| compound | space group | case | measured | method | remark | result |
|---|---|---|---|---|---|---|
| Cs6OSe2 | P-3m1 | - | - | r2SCAN+D3(BJ) | - | mean electron effective mass 0.42 electron masses |
| ordered In0.5Ga0.5Se | R3m | - | - | DFT-LDA | - | lowest optical phonon at the zone centre (negative if imaginary) 77.07 cm⁻¹ |
| ordered WSe1.5Te0.5 | P3m1 | -3% isotropic strain within the (0001) plane | - | evGW0@r2SCAN | - | computed smallest direct gap 1.826 eV |
| LiYTe2 | P4/mmm | - | - | vdW-DF-cx | - | bulk modulus 51 GPa |
| hR24-WB3 | R-3m | - | - | SG4 | - | elastic constant C33 481.9 GPa; elastic constant C44 280.9 GPa; Poisson's ratio (Hill average) 0.178; longitudinal speed of sound in a polycrystal 8.017 km/s; transverse speed of sound in a polycrystal 5.018 km/s; elastic Debye temperature 789.2 K |
| BaSrTe2O8 | R-3 | - | - | GGA-PBEsol | - | shear modulus (Hill average) 12.43 GPa; Young's modulus (Hill average) 33.80 GPa; elastic constant C11 61.19 GPa; elastic constant C12 40.06 GPa; elastic constant C13 32.77 GPa |
| SbNO | Cc | - | - | r2SCAN meta-GGA | - | lowest optical phonon at the zone centre (negative if imaginary) 133.1 cm⁻¹ |
| Zr8AgAuIn2 | C2/m | biaxially strained by +3% in the (001) plane, cell otherwise fixed | - | r2SCAN meta-GGA | - | lowest optical phonon at the zone centre (negative if imaginary) 46.13 cm⁻¹ |
| Ag3SiF7 | Cm | - | - | DFT-LDA | - | mean electron effective mass 0.68 electron masses |
| La2RhNiB2N2 | P-4m2 | - | - | MS0 | - | volume 13 Å³ per atom |
| BaSrTiSe4 | P2_1/m | - | - | GGA-PBEsol | - | hole mass (harmonic mean over directions) 0.866 m_e; shear modulus (Hill average) 9.54 GPa; Young's modulus (Hill average) 26.02 GPa; highest zone-centre vibration of the computed cell 371.5 cm⁻¹; Poisson's ratio (Hill average) 0.364; longitudinal speed of sound in a polycrystal 3.045 km/s |
| NbWCr2 | Fm-3m | at the lattice parameters of VWCr2 | - | r2SCAN meta-GGA | - | mean distance to the nearest neighbour 2.561 Å; mean distance from the Nb site to its 8 nearest neighbours 2.561 Å |
| Ga5N2As3 | R3m | - | - | PET-MAD-S 1.6 (machine-learned potential) | without LO-TO splitting | highest zone-center phonon frequency 630 cm⁻¹ |
| LiSr2AgO4 | P4/mmm | +1.5% strain applied along the [001] axis | - | HSEsol | - | computed band gap 2.4 eV |
| wurtzite BP | - | +0.8% strain applied along the [11-20] axis | unstrained BP (F-43m): volume 11.77 Å³/atom (diffraction) | vdW-DF3-opt2 | - | volume 12 Å³ per atom |
| Al3InO4Cl4 | Fmm2 | - | - | HSE06+D3(BJ) | - | volume 16 Å³ per atom |
| ZrTiAg | P4/nmm | - | - | r2SCAN meta-GGA | - | computed band gap 0.0 eV |
| MgZnSi2P4 | I-4 | - | - | AK13 | - | mean electronic relative permittivity 7.401; long-wavelength refractive index (mean over directions) 2.720 |
| VNb | Fd-3m | at the lattice parameters of TaNb | - | AM05 | without LO-TO splitting | highest zone-center phonon frequency 182 cm⁻¹ |
| ordered K0.75Rb0.25Br | Cmmm | - | - | DFT-LDA | - | computed band gap 4.0 eV |
| ZrNbRuN3 | P6_322 | - | - | DFT-LDA | - | density of states within about 0.4 eV of the Fermi level 0.545 states/eV per atom |
| SrCdO2 | R-3m | - | - | GGA-PBEsol | - | volume 15 Å³ per atom |
| MgCdZnSeS2 | C2 | - | - | DD-r2SCANH | - | computed band gap 3.4 eV |
| Cd2HfSnO6 | R3 | - | - | QSGW | - | computed band gap 4.4 eV |